Relaxed structures from a DFT study of Cr on Ga's site in GaAs (F-43m)

They can include metastable forms and reference structures, such as a clean host or a free molecule. Learned potentials proposed many of the starting structures, and made any amorphous part.

A periodic cell (As27CrGa26, net moment 3 μB), relaxed in r2SCAN:
54
Lattice="-8.502 0 8.502 0 8.502 8.502 -8.502 8.502 0" pbc="T T T"
Ga -2.829 0.017 2.833
Ga -2.827 5.648 2.819
Ga -8.499 5.678 2.842
Ga -8.488 11.322 2.836
As -4.255 4.25 4.249
As -7.076 7.087 4.262
As -9.917 9.919 4.259
Ga -5.676 0.022 5.666
Ga -2.831 2.849 5.668
Ga -11.332 5.668 5.673
Ga -5.68 5.653 5.678
Ga -8.502 8.501 5.674
Ga -5.665 11.337 5.673
As -7.096 4.224 7.097
As -9.918 7.085 7.091
As -4.256 7.083 7.076
As -12.746 9.925 7.079
As -7.082 9.917 7.089
As -9.914 12.765 7.088
Cr -8.499 0.046 8.507
Ga -14.172 5.684 8.5
Ga -8.504 5.663 8.502
Ga -2.83 5.687 8.499
Ga -11.344 8.501 8.501
Ga -5.664 8.499 8.501
Ga -14.175 11.316 8.516
Ga -8.504 11.337 8.499
As -9.908 4.221 9.905
As -12.745 7.081 9.929
As -7.083 7.083 9.914
As -9.92 9.915 9.914
As -4.25 9.92 9.918
As -12.751 12.753 9.918
As -7.09 12.763 9.911
As -9.896 15.602 9.914
As -15.545 9.861 9.967
Ga -5.665 5.674 11.331
Ga -8.504 8.497 11.328
Ga -11.33 11.338 11.334
Ga -5.673 11.347 11.325
Ga -14.133 8.506 11.373
As -9.931 7.084 12.738
As -7.086 9.921 12.739
As -12.747 9.934 12.756
As -15.579 12.755 12.754
As -9.916 12.754 12.755
As -12.751 15.59 12.758
Ga -11.362 8.51 14.138
Ga -8.508 5.683 14.159
Ga -8.52 11.318 14.167
As -9.947 9.866 15.545
As -12.752 12.755 15.589
As -15.6 15.604 15.595
Ga -11.331 11.315 16.982

A periodic cell (As27CrGa26, charge +1, net moment 2 μB), relaxed in HSE06:
54
Lattice="-8.502 0 8.502 0 8.502 8.502 -8.502 8.502 0" pbc="T T T"
Ga -2.825 2.835 0.032
Ga -5.643 5.657 0.025
Ga -0.03 2.84 2.828
Ga -5.669 2.851 2.834
Ga -2.84 5.679 2.841
Ga -2.86 0.052 2.857
Ga -8.484 5.658 2.857
As -7.081 7.098 4.249
As -4.252 4.26 4.252
As -9.914 9.924 4.265
Ga -5.644 0.052 5.643
Ga -0.024 5.66 5.644
Ga -8.479 2.832 5.679
Ga -2.833 2.851 5.665
Ga -11.325 5.666 5.678
Ga -5.665 5.681 5.66
Ga -8.499 8.502 5.675
Ga -5.671 11.333 5.673
As -7.084 4.268 7.079
As -9.917 7.089 7.087
As -4.255 7.1 7.078
As -12.735 9.925 7.087
As -7.085 9.923 7.086
As -9.914 12.754 7.089
Ga -5.671 2.841 8.465
Ga -8.501 5.677 8.501
Ga -2.86 5.66 8.471
Ga -11.328 8.502 8.505
Ga -5.677 8.502 8.5
Ga -8.501 11.334 8.502
Cr -8.491 16.899 8.512
As -9.92 4.27 9.922
As -12.749 7.097 9.924
As -7.087 7.088 9.919
As -15.624 9.906 9.877
As -9.917 9.923 9.918
As -4.267 9.925 9.916
As -12.762 12.739 9.922
As -7.089 12.757 9.917
As -9.963 15.571 9.954
Ga -5.677 5.669 11.326
Ga -14.171 8.515 11.333
Ga -8.504 8.503 11.33
Ga -11.331 11.332 11.334
As -7.089 9.927 12.741
As -15.584 12.74 12.744
As -9.923 7.098 12.752
As -12.751 9.93 12.755
As -9.92 12.738 12.765
As -12.751 15.572 12.755
Ga -11.329 8.515 14.177
As -15.545 15.57 15.549
As -9.87 9.889 15.643
As -12.74 12.737 15.587

A periodic cell (As27CrGa26, net moment 3 μB), relaxed in HSE06:
54
Lattice="-8.502 0 8.502 0 8.502 8.502 -8.502 8.502 0" pbc="T T T"
Ga -2.836 0.032 2.836
Ga -2.821 5.647 2.825
Ga -8.502 5.686 2.839
Ga -8.484 11.317 2.831
Ga -5.626 8.495 2.877
As -4.251 4.249 4.251
As -7.075 7.082 4.265
As -9.911 9.924 4.261
Ga -2.87 8.501 5.63
Ga -5.667 0.033 5.666
Ga -2.828 2.844 5.672
Ga -5.678 5.648 5.68
Ga -11.335 5.668 5.67
Ga -8.497 8.498 5.675
As -7.093 4.22 7.089
As -9.914 7.079 7.09
As -4.262 7.085 7.077
As -12.742 9.925 7.092
As -7.085 9.927 7.088
As -9.916 12.768 7.087
Cr -8.5 0.05 8.505
Ga -8.502 5.648 8.502
Ga -14.168 5.688 8.506
Ga -2.832 5.691 8.497
Ga -11.33 8.498 8.506
Ga -5.673 8.499 8.5
Ga -14.177 11.314 8.517
Ga -8.5 11.349 8.504
As -9.912 4.22 9.911
As -12.738 7.081 9.93
As -7.089 7.078 9.915
As -9.916 9.927 9.918
As -4.257 9.926 9.91
As -12.752 12.757 9.911
As -7.084 12.769 9.921
As -9.911 15.608 9.922
As -15.538 9.857 9.973
Ga -5.669 5.667 11.333
Ga -8.504 8.5 11.33
Ga -11.333 11.346 11.333
Ga -5.672 11.343 11.331
As -9.926 7.085 12.742
As -7.094 9.927 12.746
As -12.752 9.94 12.754
As -15.592 12.758 12.755
As -9.915 12.761 12.751
As -12.753 15.593 12.754
Ga -8.504 5.69 14.169
Ga -14.172 11.346 14.174
Ga -8.531 11.319 14.17
As -9.966 9.87 15.535
As -12.755 12.761 15.594
As -15.586 15.609 15.594
Ga -11.332 11.317 16.977

A periodic cell (As27CrGa26, charge -1, net moment 4 μB), relaxed in HSE06:
54
Lattice="-8.502 0 8.502 0 8.502 8.502 -8.502 8.502 0" pbc="T T T"
Cr -8.49 8.484 0.011
As -7.083 7.089 4.235
As -9.912 9.923 4.234
As -4.252 4.254 4.251
Ga -5.67 5.683 5.669
Ga -8.5 8.502 5.657
Ga -11.342 11.321 5.664
As -7.081 4.253 7.081
As -9.92 7.09 7.085
As -4.232 7.088 7.082
As -12.773 9.922 7.092
As -7.079 9.92 7.082
As -9.926 12.743 7.078
Ga -8.502 5.666 8.502
Ga -11.35 8.502 8.504
Ga -5.653 8.501 8.5
Ga -14.182 11.345 8.535
Ga -8.502 11.336 8.502
Ga -11.332 14.162 8.515
As -9.923 4.253 9.922
As -12.773 7.09 9.92
As -7.082 7.09 9.921
As -9.923 9.919 9.923
As -4.23 9.923 9.913
As -15.577 9.95 9.939
As -7.079 12.746 9.925
As -12.754 12.757 9.918
As -9.901 15.536 9.907
Ga -11.338 5.683 11.331
Ga -14.183 8.549 11.326
Ga -8.504 8.502 11.347
Ga -16.974 11.35 11.33
Ga -11.345 11.34 11.346
Ga -5.664 11.322 11.337
Ga -14.161 14.175 11.342
Ga -8.517 14.159 11.338
Ga -11.302 16.984 11.304
As -9.922 7.088 12.767
As -12.749 9.911 12.756
As -7.091 9.924 12.769
As -15.584 12.758 12.752
As -9.918 12.755 12.759
As -12.752 15.614 12.755
Ga -11.318 8.548 14.184
Ga -14.158 11.34 14.162
Ga -8.535 11.342 14.181
Ga -16.993 14.158 14.167
Ga -11.342 14.173 14.165
Ga -14.206 16.985 14.201
As -9.918 9.938 15.579
As -12.747 12.756 15.591
As -15.608 15.535 15.595
Ga -11.32 11.339 16.969
Ga -14.175 14.163 16.986

A periodic cell (As27CrGa26, charge -2, net moment 5 μB), relaxed in HSE06:
54
Lattice="-8.502 0 8.502 0 8.502 8.502 -8.502 8.502 0" pbc="T T T"
As -4.252 4.269 4.25
As -7.087 7.092 4.226
As -9.924 9.928 4.236
Ga -5.679 5.691 5.675
Ga -8.503 8.505 5.651
Ga -11.33 11.345 5.674
As -7.08 4.237 7.08
As -9.92 7.084 7.083
As -4.228 7.091 7.087
As -12.767 9.928 7.08
As -7.082 9.925 7.083
As -9.919 12.782 7.085
Ga -8.502 5.65 8.501
Ga -11.351 8.505 8.501
Ga -5.653 8.505 8.503
Ga -14.19 11.318 8.548
Ga -8.502 11.357 8.501
Cr -8.494 16.944 8.513
Ga -11.325 14.187 8.554
As -9.922 4.236 9.924
As -12.777 7.093 9.917
As -7.083 7.083 9.921
As -15.602 9.923 9.903
As -9.919 9.925 9.922
As -4.235 9.927 9.923
As -12.757 12.745 9.909
As -7.087 12.784 9.918
As -9.948 15.585 9.943
Ga -11.328 5.691 11.325
Ga -14.199 8.565 11.307
Ga -16.956 11.317 11.315
Ga -5.677 11.345 11.325
Ga -14.167 14.149 11.34
Ga -8.557 14.19 11.321
Ga -11.336 16.963 11.336
Ga -8.501 8.505 11.352
Ga -11.35 11.341 11.355
As -15.597 12.746 12.75
As -9.917 7.09 12.776
As -12.749 9.897 12.756
As -7.08 9.929 12.768
As -9.903 12.742 12.761
As -12.753 15.579 12.755
Ga -11.303 8.563 14.202
Ga -14.152 11.341 14.155
Ga -8.551 11.311 14.196
Ga -11.338 14.146 14.167
Ga -16.951 14.189 14.184
Ga -14.172 16.964 14.17
As -9.895 9.91 15.612
As -12.745 12.743 15.601
As -15.562 15.586 15.561
Ga -14.184 14.188 16.949
Ga -11.31 11.313 16.955

A periodic cell (As27CrGa26, charge +3), relaxed in HSE06:
54
Lattice="-8.502 0 8.502 0 8.502 8.502 -8.502 8.502 0" pbc="T T T"
Ga -2.822 2.839 0.029
Ga -5.653 5.669 0.026
Ga -2.847 0.016 2.844
Ga -0.03 2.838 2.828
Ga -5.659 2.86 2.83
Ga -8.494 5.671 2.843
As -7.089 7.079 4.249
As -4.249 4.251 4.253
As -9.924 9.908 4.254
Ga -5.653 0.036 5.654
Ga -8.476 2.845 5.676
Ga -2.828 2.852 5.658
Ga -11.34 5.676 5.671
Ga -5.667 5.695 5.665
Ga -0.029 5.665 5.652
Ga -8.512 8.524 5.668
Ga -5.678 11.353 5.676
As -7.083 4.263 7.081
As -9.925 7.061 7.084
As -4.252 7.082 7.086
As -12.74 9.92 7.075
As -7.089 9.89 7.089
As -9.917 12.737 7.087
Ga -5.671 2.845 8.469
Ga -8.502 5.694 8.505
Ga -2.846 5.667 8.483
Ga -11.333 8.533 8.491
Ga -5.669 8.525 8.513
Ga -8.501 11.353 8.5
Cr -8.482 16.938 8.504
As -9.92 4.26 9.923
As -12.746 7.083 9.921
As -7.082 7.064 9.926
As -15.638 9.877 9.851
As -9.916 9.898 9.918
As -4.258 9.912 9.926
As -12.76 12.732 9.92
As -7.09 12.737 9.919
As -9.906 15.611 9.896
Ga -11.339 5.693 11.341
Ga -5.673 5.672 11.339
Ga -14.175 8.529 11.332
Ga -8.49 8.534 11.336
Ga -11.332 11.355 11.332
As -9.918 7.086 12.748
As -7.075 9.921 12.744
As -15.592 12.728 12.749
As -12.75 9.917 12.758
As -9.923 12.728 12.764
As -12.761 15.571 12.759
Ga -11.325 8.529 14.184
As -12.749 12.724 15.594
As -15.606 15.609 15.605
As -9.841 9.864 15.655

A periodic cell (As27CrGa26, charge -3), relaxed in HSE06:
54
Lattice="-8.502 0 8.502 0 8.502 8.502 -8.502 8.502 0" pbc="T T T"
As -7.078 7.072 4.243
As -9.916 9.921 4.239
As -4.236 4.244 4.265
Ga -5.666 5.669 5.691
Ga -8.49 8.505 5.657
Ga -11.312 11.324 5.695
As -7.068 4.219 7.095
As -9.911 7.081 7.094
As -4.217 7.064 7.107
As -12.769 9.921 7.09
As -7.072 9.929 7.095
As -9.917 12.787 7.088
Cr -8.541 0.191 8.465
Ga -8.494 5.641 8.51
Ga -11.349 8.506 8.514
Ga -5.637 8.504 8.507
Ga -8.491 11.377 8.512
Ga -14.187 11.286 8.585
Ga -11.244 14.229 8.598
As -9.717 15.736 9.763
As -9.908 4.219 9.936
As -12.764 7.073 9.926
As -7.074 7.082 9.928
As -15.611 9.796 9.904
As -9.911 9.93 9.93
As -4.217 9.918 9.935
As -12.751 12.772 9.909
As -7.064 12.785 9.939
Ga -11.315 5.67 11.335
Ga -14.161 8.53 11.349
Ga -16.924 11.288 11.326
Ga -5.666 11.325 11.334
Ga -8.565 14.226 11.28
Ga -11.246 16.921 11.273
Ga -8.498 8.504 11.364
Ga -11.343 11.364 11.357
Ga -14.14 14.164 11.364
As -9.896 7.062 12.784
As -12.741 9.925 12.764
As -7.067 9.918 12.781
As -15.591 12.771 12.756
As -9.909 12.781 12.758
As -12.749 15.644 12.758
Ga -11.335 8.502 14.167
Ga -8.543 11.325 14.171
Ga -14.146 11.364 14.165
Ga -11.352 14.172 14.156
Ga -16.908 14.226 14.258
Ga -14.237 16.922 14.258
As -9.946 9.891 15.549
As -12.747 12.782 15.603
As -15.75 15.737 15.785
Ga -14.23 14.229 16.94
Ga -11.327 11.322 16.957

A periodic cell (As27CrGa26, charge -3, net moment 4 μB), relaxed in HSE06 with forces of up to 0.11 eV/Å left:
54
Lattice="-8.502 0 8.502 0 8.502 8.502 -8.502 8.502 0" pbc="T T T"
Ga -5.67 2.843 2.831
As -7.08 7.093 4.239
As -9.915 9.927 4.245
As -4.246 4.256 4.258
Ga -11.331 5.668 5.672
Ga -5.666 5.679 5.683
Ga -8.489 8.502 5.668
Ga -11.317 11.334 5.689
As -7.078 4.239 7.09
As -9.911 7.088 7.095
As -4.223 7.094 7.088
As -12.761 9.925 7.091
As -7.07 9.926 7.088
As -9.906 12.771 7.098
Cr -8.501 0.033 8.503
Ga -8.488 5.654 8.517
Ga -11.338 8.501 8.517
Ga -5.638 8.501 8.514
Ga -8.486 11.332 8.518
Ga -14.169 11.33 8.561
Ga -11.306 14.186 8.556
As -9.914 4.239 9.928
As -12.766 7.092 9.926
As -7.075 7.093 9.928
As -15.575 9.944 9.932
As -9.915 9.924 9.934
As -4.227 9.935 9.925
As -12.74 12.764 9.921
As -7.084 12.783 9.92
As -9.921 15.606 9.924
Ga -11.321 5.678 11.34
Ga -14.183 8.557 11.324
Ga -16.945 11.329 11.339
Ga -8.542 14.204 11.316
Ga -11.318 16.969 11.332
Ga -8.488 8.498 11.365
Ga -11.333 11.34 11.362
Ga -14.152 14.159 11.354
As -9.914 7.093 12.781
As -12.747 9.916 12.757
As -7.078 9.934 12.775
As -15.584 12.764 12.765
As -9.905 12.774 12.755
As -12.746 15.599 12.759
Ga -11.31 8.557 14.194
Ga -14.142 11.34 14.171
Ga -8.546 11.339 14.184
Ga -16.948 14.185 14.201
Ga -14.174 16.968 14.187
As -9.923 9.948 15.582
As -12.749 12.774 15.599
As -15.581 15.606 15.586
Ga -11.321 11.341 16.959
Ga -14.188 14.203 16.963

A periodic cell (As27CrGa26, charge +3, net moment 2 μB), relaxed in HSE06:
54
Lattice="-8.502 0 8.502 0 8.502 8.502 -8.502 8.502 0" pbc="T T T"
Ga -2.83 2.85 0.038
Ga -5.643 5.657 0.029
Ga -5.662 2.861 2.843
Ga -0.036 2.85 2.835
Ga -2.86 0.03 2.856
Ga -8.48 5.657 2.855
As -7.088 7.085 4.249
As -4.249 4.259 4.253
As -9.929 9.916 4.256
Ga -5.643 0.03 5.644
Ga -0.03 5.655 5.645
Ga -8.47 2.848 5.673
Ga -2.839 2.854 5.66
Ga -11.331 5.669 5.672
Ga -5.666 5.701 5.66
Ga -8.514 8.529 5.666
Ga -5.675 11.351 5.674
As -7.08 4.268 7.078
As -9.922 7.065 7.082
As -4.256 7.088 7.084
As -12.742 9.917 7.074
As -7.09 9.895 7.089
As -9.919 12.733 7.082
Ga -5.666 2.852 8.459
Ga -8.5 5.696 8.503
Ga -2.862 5.653 8.465
Ga -11.334 8.529 8.491
Ga -5.668 8.531 8.514
Ga -8.502 11.354 8.502
Cr -8.49 16.919 8.514
As -9.923 4.268 9.926
As -12.748 7.084 9.92
As -7.08 7.069 9.923
As -15.612 9.922 9.888
As -9.914 9.895 9.916
As -4.261 9.92 9.931
As -12.758 12.728 9.92
As -7.085 12.733 9.921
As -9.953 15.559 9.94
Ga -11.338 5.701 11.342
Ga -5.674 5.667 11.331
Ga -14.171 8.531 11.333
Ga -8.489 8.53 11.338
Ga -11.329 11.35 11.33
As -7.074 9.919 12.748
As -15.585 12.729 12.747
As -9.916 7.089 12.754
As -12.751 9.917 12.755
As -9.921 12.724 12.762
As -12.753 15.556 12.753
Ga -11.33 8.531 14.178
As -9.88 9.905 15.632
As -12.746 12.724 15.587
As -15.558 15.56 15.56

A periodic cell (As27CrGa26, charge -3, net moment 4 μB), relaxed in HSE06:
54
Lattice="-8.502 0 8.502 0 8.502 8.502 -8.502 8.502 0" pbc="T T T"
As -4.254 4.258 4.248
As -7.088 7.091 4.23
As -9.926 9.924 4.243
Ga -5.672 5.682 5.671
Ga -8.497 8.498 5.661
Ga -11.326 11.339 5.681
As -7.082 4.242 7.078
As -9.917 7.084 7.087
As -4.233 7.091 7.081
As -12.762 9.922 7.081
As -7.082 9.922 7.084
As -9.914 12.774 7.091
Ga -8.496 5.647 8.51
Ga -11.344 8.496 8.509
Ga -5.65 8.494 8.505
Ga -14.181 11.321 8.546
Ga -8.495 11.334 8.508
Ga -11.328 14.174 8.55
Cr -8.503 16.967 8.501
As -9.926 4.241 9.925
As -12.773 7.089 9.919
As -7.082 7.086 9.921
As -15.594 9.931 9.912
As -9.919 9.92 9.922
As -4.245 9.931 9.92
As -12.754 12.748 9.917
As -7.093 12.787 9.909
As -9.954 15.587 9.938
Ga -11.331 5.681 11.335
Ga -14.189 8.557 11.317
Ga -16.958 11.319 11.328
Ga -5.68 11.351 11.323
Ga -14.163 14.145 11.344
Ga -8.551 14.194 11.32
Ga -11.339 16.971 11.336
Ga -8.498 8.491 11.354
Ga -11.339 11.329 11.354
As -9.92 7.089 12.773
As -12.752 9.915 12.753
As -7.083 9.929 12.758
As -15.589 12.747 12.754
As -9.915 12.756 12.755
As -12.754 15.583 12.751
Ga -11.315 8.553 14.19
Ga -14.15 11.329 14.166
Ga -8.546 11.327 14.181
Ga -16.954 14.174 14.183
Ga -11.333 14.161 14.17
Ga -14.17 16.97 14.167
As -9.914 9.93 15.591
As -12.748 12.756 15.588
As -15.564 15.587 15.555
Ga -11.322 11.328 16.96
Ga -14.18 14.192 16.954

A periodic cell (As27CrGa26, charge +1, net moment 2 μB), relaxed in DD-RSH-CAM:
54
Lattice="-8.502 0 8.502 0 8.502 8.502 -8.502 8.502 0" pbc="T T T"
Ga -2.821 2.833 0.019
Ga -5.639 5.659 0.025
Ga -0.024 2.842 2.826
Ga -5.67 2.852 2.834
Ga -2.839 5.681 2.84
Ga -2.875 0.061 2.87
Ga -8.486 5.661 2.86
As -7.077 7.1 4.246
As -4.252 4.26 4.251
As -9.911 9.927 4.266
Ga -5.631 0.062 5.629
Ga -0.026 5.663 5.639
Ga -8.493 2.83 5.685
Ga -2.832 2.852 5.665
Ga -11.322 5.664 5.681
Ga -5.666 5.683 5.66
Ga -8.497 8.5 5.673
Ga -5.67 11.332 5.673
As -7.085 4.265 7.075
As -9.915 7.089 7.088
As -4.253 7.103 7.071
As -12.733 9.927 7.09
As -7.086 9.921 7.087
As -9.914 12.755 7.089
Ga -5.673 2.844 8.469
Ga -8.502 5.673 8.501
Ga -2.865 5.662 8.469
Ga -11.329 8.501 8.507
Ga -5.674 8.501 8.499
Ga -8.5 11.335 8.503
Cr -8.487 16.867 8.516
As -9.924 4.267 9.921
As -12.752 7.099 9.929
As -7.09 7.089 9.917
As -15.617 9.915 9.883
As -9.916 9.921 9.918
As -4.267 9.93 9.911
As -12.76 12.738 9.925
As -7.089 12.758 9.918
As -10.003 15.552 9.993
Ga -5.68 5.669 11.323
Ga -14.174 8.527 11.329
Ga -8.505 8.503 11.333
Ga -11.33 11.331 11.335
As -7.094 9.932 12.741
As -15.582 12.74 12.747
As -9.93 7.102 12.754
As -12.751 9.928 12.755
As -9.92 12.738 12.763
As -12.751 15.561 12.755
Ga -11.323 8.532 14.183
As -15.506 15.551 15.509
As -9.869 9.887 15.646
As -12.742 12.738 15.586

A periodic cell (As27CrGa26, net moment 3 μB), relaxed in DD-RSH-CAM:
54
Lattice="-8.502 0 8.502 0 8.502 8.502 -8.502 8.502 0" pbc="T T T"
Ga -2.839 0.039 2.84
Ga -5.672 2.842 2.829
Ga -8.501 5.684 2.842
Ga -5.622 8.495 2.881
As -4.25 4.249 4.252
As -7.074 7.081 4.266
As -9.907 9.927 4.261
Ga -2.876 8.499 5.625
Ga -5.663 0.04 5.663
Ga -2.828 2.845 5.672
Ga -5.679 5.646 5.681
Ga -11.333 5.668 5.672
Ga -8.497 8.498 5.675
As -7.093 4.216 7.091
As -9.912 7.079 7.092
As -4.263 7.083 7.076
As -12.742 9.928 7.095
As -7.085 9.927 7.088
As -9.916 12.767 7.086
Cr -8.502 0.052 8.503
Ga -8.502 5.646 8.502
Ga -14.165 5.685 8.507
Ga -2.835 5.688 8.497
Ga -11.33 8.498 8.507
Ga -5.673 8.498 8.499
Ga -14.177 11.315 8.524
Ga -8.5 11.349 8.504
As -9.911 4.216 9.912
As -12.736 7.08 9.932
As -7.091 7.079 9.913
As -9.916 9.927 9.918
As -4.258 9.928 9.907
As -12.752 12.758 9.911
As -7.084 12.768 9.921
As -9.927 15.595 9.936
As -15.529 9.863 9.981
Ga -11.321 5.645 11.326
Ga -5.671 5.667 11.331
Ga -8.505 8.499 11.33
Ga -16.978 11.318 11.333
Ga -11.333 11.348 11.331
As -9.927 7.083 12.741
As -7.096 9.929 12.745
As -12.752 9.945 12.754
As -15.592 12.76 12.756
As -9.916 12.762 12.75
As -12.753 15.589 12.754
Ga -8.503 5.688 14.168
Ga -14.173 11.348 14.174
Ga -8.534 11.322 14.169
As -9.979 9.879 15.523
As -12.756 12.762 15.593
As -15.571 15.596 15.58
Ga -11.333 11.32 16.973

A periodic cell (As27CrGa26, charge -1, net moment 4 μB), relaxed in DD-RSH-CAM:
54
Lattice="-8.502 0 8.502 0 8.502 8.502 -8.502 8.502 0" pbc="T T T"
Cr -8.49 8.486 0.011
As -7.084 7.088 4.236
As -9.915 9.922 4.234
As -4.252 4.253 4.251
Ga -5.669 5.683 5.668
Ga -8.501 8.503 5.656
Ga -11.342 11.32 5.664
As -7.081 4.255 7.08
As -9.92 7.091 7.085
As -4.233 7.087 7.083
As -12.774 9.921 7.089
As -7.08 9.919 7.083
As -9.927 12.743 7.077
Ga -8.502 5.667 8.502
Ga -11.351 8.503 8.503
Ga -5.653 8.502 8.501
Ga -14.176 11.349 8.53
Ga -8.502 11.338 8.502
Ga -11.335 14.159 8.517
As -9.924 4.255 9.923
As -12.773 7.089 9.919
As -7.082 7.091 9.92
As -9.922 9.919 9.922
As -4.23 9.921 9.916
As -7.078 12.746 9.926
As -12.754 12.757 9.92
As -9.916 15.527 9.921
As -15.563 9.968 9.952
Ga -11.339 5.683 11.332
Ga -14.179 8.545 11.33
Ga -8.503 8.502 11.348
Ga -11.343 11.34 11.345
Ga -5.664 11.321 11.337
Ga -16.978 11.354 11.336
Ga -14.161 14.177 11.342
Ga -8.518 14.156 11.341
Ga -11.306 16.979 11.309
As -9.921 7.086 12.766
As -12.749 9.913 12.756
As -7.088 9.923 12.769
As -15.582 12.759 12.751
As -9.92 12.756 12.76
As -12.752 15.613 12.755
Ga -11.322 8.543 14.181
Ga -14.16 11.34 14.164
Ga -8.531 11.346 14.175
Ga -16.992 14.155 14.164
Ga -11.343 14.175 14.164
Ga -14.201 16.98 14.197
As -9.932 9.954 15.566
As -12.747 12.756 15.589
As -15.593 15.526 15.58
Ga -11.326 11.343 16.973
Ga -14.172 14.16 16.985

A periodic cell (As27CrGa26, charge -2, net moment 5 μB), relaxed in DD-RSH-CAM:
54
Lattice="-8.502 0 8.502 0 8.502 8.502 -8.502 8.502 0" pbc="T T T"
As -4.252 4.27 4.249
As -7.087 7.092 4.225
As -9.925 9.929 4.237
Ga -5.678 5.692 5.674
Ga -8.503 8.505 5.65
Ga -11.329 11.347 5.674
As -7.079 4.237 7.079
As -9.919 7.084 7.084
As -4.228 7.091 7.086
As -12.766 9.929 7.079
As -7.083 9.925 7.083
As -9.918 12.784 7.085
Ga -8.502 5.648 8.502
Ga -11.352 8.505 8.501
Ga -5.652 8.505 8.503
Ga -14.19 11.319 8.547
Ga -8.502 11.357 8.501
Cr -8.494 16.943 8.514
Ga -11.327 14.185 8.554
As -9.924 4.237 9.925
As -12.778 7.092 9.917
As -7.084 7.084 9.921
As -15.597 9.929 9.907
As -9.919 9.925 9.922
As -4.236 9.929 9.924
As -12.757 12.743 9.909
As -7.087 12.786 9.917
As -9.956 15.579 9.95
Ga -11.329 5.692 11.325
Ga -14.198 8.565 11.307
Ga -16.957 11.318 11.315
Ga -5.677 11.347 11.325
Ga -14.168 14.149 11.339
Ga -8.558 14.189 11.322
Ga -11.338 16.964 11.338
Ga -8.501 8.505 11.353
Ga -11.35 11.34 11.355
As -15.598 12.745 12.749
As -9.918 7.09 12.776
As -12.749 9.895 12.757
As -7.079 9.931 12.767
As -9.902 12.741 12.761
As -12.752 15.577 12.756
Ga -11.303 8.563 14.202
Ga -14.152 11.34 14.155
Ga -8.55 11.311 14.196
Ga -11.337 14.145 14.168
Ga -16.951 14.188 14.182
Ga -14.17 16.965 14.169
As -9.898 9.914 15.609
As -12.744 12.742 15.602
As -15.556 15.581 15.554
Ga -14.182 14.188 16.948
Ga -11.31 11.313 16.956

A periodic cell (As27CrGa26, charge +3), relaxed in DD-RSH-CAM with forces of up to 0.14 eV/Å left:
54
Lattice="-8.502 0 8.502 0 8.502 8.502 -8.502 8.502 0" pbc="T T T"
Ga -2.815 2.832 0.024
Ga -5.649 5.666 0.029
Ga -2.856 0.027 2.85
Ga -0.033 2.838 2.825
Ga -5.663 2.864 2.832
Ga -8.498 5.677 2.843
As -7.088 7.082 4.247
As -4.249 4.252 4.254
As -9.924 9.911 4.257
Ga -5.645 0.045 5.643
Ga -0.035 5.661 5.645
Ga -8.487 2.837 5.688
Ga -2.829 2.853 5.662
Ga -11.339 5.672 5.671
Ga -5.668 5.697 5.663
Ga -8.512 8.523 5.668
Ga -5.676 11.352 5.675
As -7.084 4.264 7.077
As -9.924 7.059 7.083
As -4.254 7.087 7.081
As -12.74 9.922 7.079
As -7.088 9.891 7.089
As -9.916 12.739 7.09
Ga -5.676 2.847 8.47
Ga -8.5 5.694 8.504
Ga -2.853 5.669 8.479
Ga -11.333 8.529 8.492
Ga -5.668 8.526 8.513
Ga -8.5 11.352 8.501
Cr -8.457 16.89 8.511
As -15.641 9.881 9.848
As -9.923 4.262 9.922
As -12.749 7.087 9.924
As -7.081 7.063 9.926
As -9.916 9.898 9.917
As -4.262 9.919 9.925
As -12.759 12.731 9.918
As -7.094 12.741 9.919
As -9.922 15.615 9.901
Ga -11.339 5.695 11.34
Ga -5.672 5.669 11.338
Ga -14.181 8.538 11.328
Ga -8.49 8.531 11.335
Ga -11.332 11.354 11.332
As -9.923 7.092 12.749
As -7.081 9.927 12.744
As -15.592 12.726 12.748
As -12.749 9.915 12.758
As -9.919 12.727 12.763
As -12.758 15.569 12.757
Ga -11.316 8.541 14.193
As -12.748 12.722 15.596
As -15.587 15.6 15.582
As -9.83 9.851 15.674

A periodic cell (As27CrGa26, charge -3), relaxed in DD-RSH-CAM:
54
Lattice="-8.502 0 8.502 0 8.502 8.502 -8.502 8.502 0" pbc="T T T"
As -7.076 7.075 4.239
As -9.912 9.919 4.244
As -4.241 4.255 4.261
Ga -5.67 5.674 5.693
Ga -8.482 8.506 5.661
Ga -11.322 11.325 5.685
As -7.077 4.223 7.098
As -9.913 7.094 7.091
As -4.223 7.073 7.105
As -12.766 9.918 7.092
As -7.062 9.935 7.083
As -9.913 12.765 7.094
Cr -8.522 0.149 8.481
Ga -8.496 5.655 8.508
Ga -11.345 8.507 8.52
Ga -5.644 8.507 8.507
Ga -8.488 11.352 8.515
Ga -14.174 11.312 8.573
Ga -11.253 14.2 8.575
As -9.783 15.691 9.803
As -9.905 4.224 9.927
As -12.765 7.075 9.928
As -7.075 7.088 9.929
As -15.577 9.871 9.935
As -9.922 9.935 9.94
As -4.218 9.919 9.93
As -12.748 12.784 9.915
As -7.066 12.772 9.934
Ga -11.312 5.674 11.334
Ga -14.166 8.521 11.343
Ga -16.937 11.313 11.337
Ga -5.661 11.323 11.339
Ga -8.551 14.207 11.276
Ga -11.264 16.925 11.291
Ga -8.498 8.507 11.358
Ga -11.344 11.361 11.362
Ga -14.149 14.162 11.36
As -9.898 7.074 12.78
As -12.742 9.908 12.764
As -7.073 9.922 12.78
As -15.59 12.782 12.76
As -9.906 12.794 12.756
As -12.748 15.637 12.758
Ga -11.323 8.505 14.18
Ga -8.546 11.333 14.173
Ga -14.143 11.361 14.163
Ga -11.342 14.171 14.162
Ga -14.22 16.924 14.235
Ga -16.933 14.199 14.252
As -9.949 9.921 15.55
As -12.747 12.793 15.603
As -15.703 15.69 15.721
Ga -11.327 11.331 16.957
Ga -14.23 14.208 16.953
